Task: estimate the LDA result for AgAu$_{2}$VSe$_{4}$ (P-42m, #111).
Answer: calculated energy band gap 0.17 eV

Task: estimate the r²SCAN+rVV10 result for Hf$_{3}$Ti$_{2}$NbCoSb$_{2}$ (Amm2, #38).
Answer: calculated energy band gap 0.00 eV

Q: What does SG4 give for RbScS$_{2}$ (R3m, #160)?
A: The calculated energy band gap is 1.80 eV.

Q: What does r²SCAN+D3(BJ)-ATM give for TiSiO$_{4}$ (P-42$_{1}$m, #113)?
A: The calculated energy band gap is 2.04 eV.

Q: What does CAM-B3LYP give for CdHg$_{6}$SeTe$_{4}$S$_{2}$ (Cm, #8)?
A: The calculated energy band gap is 2.09 eV.

Q: What does HSE06 give for the (001) surface of BiAlO3 (Pcca) (9.8 Å film)?
A: The calculated energy band gap is 2.91 eV.

Task: estimate the HSE06 result for Mn$_{3}$Pt(1 1 1) (Pm-3m, #221) (4.1 Å thick).
Answer: calculated energy band gap 0.00 eV
In experiments on bulk Mn3Pt (cubic L1_2, Pm-3m), the band gap is 0 eV (metallic, no gap).

Task: estimate the B3PW91 result for In2Ga6AsPSb6 (Imm2).
Answer: calculated energy band gap 0.89 eV

Task: estimate the r²SCAN+SOC result for Sc$_{3}$Ru$_{2}$PdIn$_{3}$(10-10) (P-62m, #189) (6.6 Å thick).
Answer: calculated energy band gap 0.00 eV

Task: estimate the HSE06 result for Lu2Ni2Sn (P4/mbm).
Answer: calculated energy band gap 0.00 eV

Q: What does rev-vdW-DF2 give for hexagonal ZnIn$_{2}$S$_{4}$ (P6$_{3}$mc, #186)?
A: The calculated energy band gap is 0.15 eV.
As measured, it has a band gap of 2.5 eV (hexagonal, powder, 300 K, UV-Vis diffuse reflectance).

Q: What does r2SCAN give for La$_{2}$BiSbO$_{8}$ (I-4, #82)?
A: The calculated energy band gap is 2.05 eV.